Computed values

- TaIrAl (I4mm): PBEsol elastic constant C13 173.7 GPa, elastic constant C33 282.7 GPa, elastic constant C44 152.7 GPa, Drude plasma energy (mean over directions) 4.574 eV, Drude plasma energy (in the basal plane) 4.226 eV, Drude plasma energy (along c) 5.201 eV
- rhombohedral ordered Ga$_{0.2}$Al$_{0.8}$P (R3m): PET-OMAD-S+D3(BJ) (machine-learned potential) formation energy -0.48 eV/atom
- orthorhombic WMoIrRu (Pmmm): r2SCAN density 16.15 g/cm³, mean distance to the nearest neighbour 2.744 Å, lattice constant a 3.856 Å, lattice constant b 3.904 Å, lattice constant c 3.913 Å, mean distance from the Ru site to its 12 nearest neighbours 2.751 Å
- monoclinic Ga$_4$BNP$_4$ (Cm): PET-OMAD-S (machine-learned potential) volume 16.2 Å³/atom
- Nb (Fd-3m): LDA volume 17.9 Å³/atom; vs lab value: Nb (Im-3m): volume 18.07 Å³/atom (diffraction)
- tetragonal Hf$_2$VRu (P4/mmm): PBEsol (remark: not the ground state) formation energy -0.28 eV/atom
- orthorhombic Ti$_2$MnFePt$_4$ (Cmmm): HISS net magnetic moment 1.03 μB/atom
- trigonal VNbCSn (P-3m1): r2SCAN+SOC volume 14.7 Å³/atom